At the HSE06 level, AgC3ON3 in Pbca shows a computed band gap of 2.9 eV.
According to G0W0 from r2SCAN, alpha-strontium metasilicate has a computed Eg (G0W0) of 7.85 eV.
At the r2SCAN level, spinel zinc gallate shows a hole polaron level above the VBM of 0.94 eV, an EST (hole) of 0.20 eV and an energy level above the VBM of a hole self-trapped on O of 0.94 eV.
According to the study of adsorption in HSE06 (starting from r2SCAN's structures), the beta-silicon carbide(1 1 0) surface has a HSE06 ΔE_ads(S) of -1.42 eV.
At the r2SCAN+rVV10 level, the germanium ditelluride(11-21) surface in P-3m1 shows a work function Φ of 4.9 eV.
According to G0W0 from r2SCAN, Li2BeSiO4 in Pc has a computed Eg (G0W0) of 9.85 eV.
According to RPBE, ruthenium iridium platinum boride (Ru2Ir2PtB5) in Imm2 has a DFT-RPBE adsorption energy E_ads of N of 0.07 eV.
According to r2SCAN, the (10-14) surface of lanthanum rhodium germanide (La2Rh3Ge) in R-3m (remark: perhaps lowered by a distortion) has a surface energy per unit area of 1.1 J/m2.
At the r2SCAN level, intermetallic Lu3Th in P6_3/mmc shows a computed band gap of 0.0 eV.
At the r2SCAN+rVV10 level, intermetallic LaAg2Bi2 in P4/nmm shows a volume of 27 Å³/atom.
At the G0W0 from r2SCAN level, Li2C2N8·2H2O in P-1 shows a computed Eg (G0W0) of 7.33 eV.
According to r2SCAN, MnSn2 in I4/mcm has a volume of 21 Å³/atom. Measurements on it find a volume of 19.94 Å³/atom (157 K, diffraction).